* Cd2Si2P3As (C2): DFT (r2SCAN) effective mass of electrons 0.34 m₀
* Cd2HgZnS4 (R3m): DFT (r2SCAN) effective mass of electrons 0.13 m₀
* SrPb₂Te₃ (P3̄m1): DFT-PBEsol effective mass of electrons 0.16 m₀
* AlB₇P₈ (P3m1): SCAN effective mass of electrons 0.33 m₀
* ScAg3As2O8 (C2/m): DFT (r2SCAN) effective mass of electrons 0.38 m₀
* AgAlSiTe₂Se₂ (C2): TASK (remark: doubtful) effective mass of electrons 0.69 m₀
* Pb₆HfO₈ (Fm3̄m): DFT (r2SCAN) effective mass of electrons 0.09 m₀
* MgSiF₆ (Fm3̄m): DFT-PBEsol effective mass of electrons 0.57 m₀
* BeZn₃S₄ (I4̄2m): SG4 effective mass of electrons 0.22 m₀
* Al₂SeSH₂ (P1): DFT (r2SCAN) (remark: doubtful) effective mass of electrons 0.74 m₀
* CuAu-type CuInS₂: TASK effective mass of electrons 0.16 m₀ [measured: CuInS2 (I-42d): electron mass 0.16 m_e]
* Ba₄TlIn₃Sb₄ (Cm): DFT-PBEsol (remark: doubtful) effective mass of electrons 0.42 m₀
* InAl₃As₂Sb₂ (Cm): DFT (LDA) effective mass of electrons 0.13 m₀
* RbLiI₂ (Immm): AK13 effective mass of electrons 0.69 m₀
* SrPbS2O8 (P-3m1): DFT (r2SCAN) (remark: doubtful) effective mass of electrons 1.64 m₀
* TiPd₂O₆ (P3̄1m): vdW-DF-cx effective mass of electrons 0.63 m₀